Simulation summary

compound & space group & system & functional & volume [A^3/atom] & measured \\
\hline
Mo4GaGeC2 & P-6m2 & - & r2SCAN & 13.3 & - \\
Y$_3$Sc$_3$P$_2$As$_3$Sb & No. 8 & - & HSE12s & 22.8 & - \\
RhCo$_3$Ag$_3$Cu & No. 115 & - & PBEsol & 13.3 & - \\
BaSrScHfO6 & F-43m & - & HSE06 & 14.3 & - \\
CsSrBi & No. 129 & at 3 GPa & PBEsol & 41.7 & - \\
TiCoCuZn & F-43m & - & PET-OMat-S (machine-learned potential) & 12.9 & - \\
Nb$_2$Co$_3$Ir & No. 166 & - & PBEsol & 13.1 & - \\
Ga2B2P3Sb & R3m & - & PBEsol & 17.4 & - \\
Co$_2$Ti$_3$Al$_3$ & No. 123 & - & PBEsol & 13.9 & - \\
Pd$_4$Cu$_2$InGa & No. 139 & - & PET-OMat-S (machine-learned potential) & 15.0 & - \\
wurtzite ZnSe & No. 186 & -1.5% uniaxial strain along [1-100] & HSE06 & 23.0 & unstrained ZnSe (P63mc): volume 22.39 Å³/atom (diffraction) \\
YGe$_3$ & No. 63 & at 2 GPa & PBEsol & 19.6 & - \\
LiVNO & No. 59 & - & PET-OMAD-S (machine-learned potential) & 8.2 & - \\
Ru$_8$Si & No. 139 & - & MACE-MPA-0 (machine-learned potential) & 13.8 & - \\
PdNiSn$_2$ & No. 99 & +3% biaxial strain in the (001) plane & PBEsol & 18.3 & - \\
TiRhAgAl & I-4m2 & - & vdW-DF-cx & 15.2 & - \\
Hf$_2$IrSi$_2$ & No. 127 & - & PBEsol & 15.9 & - \\
TaV$_2$Ge$_2$ & No. 127 & +2% uniaxial strain along [100] & PBEsol & 14.6 & - \\
Lu$_2$S$_2$Te & No. 164 & - & LDA & 23.5 & - \\
Al$_4$SnSiS$_2$ & No. 82 & - & mBEEF & 23.1 & - \\
Bi$_2$Se$_3$ & No. 159 & -1% biaxial strain in the (10-10) plane & GFN1-xTB (tight binding) & 24.8 & unstrained Bi2Se3 (R-3m): volume 28.38 Å³/atom (diffraction) \\
FeSbTe & No. 14 & - & PET-OMAD-S (machine-learned potential) & 19.9 & - \\
SrCaPb4O10 & P1 & - & r2SCAN & 15.2 & - \\
SbAs3Te6 & P21/m & +1.2% biaxial strain in the (001) plane & r2SCAN & 32.9 & - \\